rutile titanium(IV) oxide by HSE => calculated E_g 3.32 eV; vs observed: band gap 3.1 eV (rutile, bulk)
monoclinic ordered GeS0.5Se1.5 (#5), (100) in-plane biaxial strain of +1% by HSE06@PBE => calculated E_g 2.64 eV
trigonal Hf2SSe2Te (#156), P3m1 ordering, 30% unlike pairs by GGA-PBEsol => calculated E_g 0.00 eV
trigonal AlBAs2 (#156), lattice fixed to that of GaBAs2 by PW91 => calculated E_g 0.19 eV
ThCr2Si2-type LaCo2P2, (001)-layered antiferromagnetic order by GGA-PBEsol => calculated E_g 0.00 eV; vs observed: LaCo2P2 (I4/mmm): band gap 0 eV (a metal, no gap)
cubic zirconium(IV) silicate (#216) by GGA-PBE => calculated E_g 5.22 eV; vs observed: ZrSiO4 (phase not stated): band gap 6.5 eV (approximate)
tetragonal PbTi2GeO6 (#99) by rev-vdW-DF2 => calculated E_g 1.47 eV
rhombohedral rhenium(VI) chloride (#148), under 4 GPa pressure by LDA => calculated E_g 0.00 eV
orthorhombic ordered AlP0.75As0.25 (#38) by HSE06@PBE => calculated E_g 2.02 eV
monoclinic Bi3InSeTe5 (#8) by HSE06@PBE => calculated E_g 0.81 eV
monoclinic FeNiP2Br2 (#6), under 3 GPa pressure by r²SCAN => calculated E_g 0.00 eV
trigonal copper indium selenide (#156), under biaxial strain of +2% in the (0001) plane, other dimensions fixed by PBEsol+SOC => calculated E_g 0.00 eV; vs observed: unstrained CuInSe2 (chalcopyrite, I-42d): band gap 1.06 eV (direct)
monoclinic NbPtSe2Te2 (#10) by optB88-vdW => calculated E_g 0.00 eV
monoclinic CsLiH4SO5 (#8) by HSE06@PBE => calculated E_g 5.73 eV
tetragonal NaMgAs (#129), ε_[001] = -0.75%, uniaxial by HSE06@PBE => calculated E_g 1.67 eV
monoclinic NaSbBr2Cl2 (#6), (100) in-plane biaxial strain of +3% by PBE0@PBE => calculated E_g 3.06 eV
monoclinic Sn2GeSi3N8 (#6), under biaxial strain of +1% in the (001) plane, other dimensions fixed by HSE06@PBE => calculated E_g 3.25 eV
trigonal Ge2BiAsTe5 (#156), lattice fixed to that of Ge2SbAsTe5 by rev-vdW-DF2 => calculated E_g 0.26 eV
monoclinic GeSiN2O (#4) by PBE+D3 => calculated E_g 3.84 eV
tetragonal Ag2Mg2CS (#99) by GW (G0W0 from LDA) => calculated E_g 0.68 eV
2H-carborundum (#186), under 10 GPa pressure by GGA-PBE => calculated E_g 2.22 eV; vs observed: SiC (2H, P63mc) at ambient pressure: band gap 3.2 eV
Th3B2C3 (P2/m), +2% uniaxial strain along [001] by LAK => calculated E_g 0.00 eV
trigonal Sc2InGaN4 (#156), lattice fixed to that of Sc2InAlN4 by B3LYP => calculated E_g 2.85 eV
hexagonal ordered W0.5Mo0.5S2 (#187), under biaxial strain of +4.5% in the (0001) plane, other dimensions fixed by LDA => calculated E_g 0.18 eV; vs observed: unstrained W0.5Mo0.5S2 (alloy, P63/mmc): band gap 1.4 eV (photoluminescence at ambient conditions)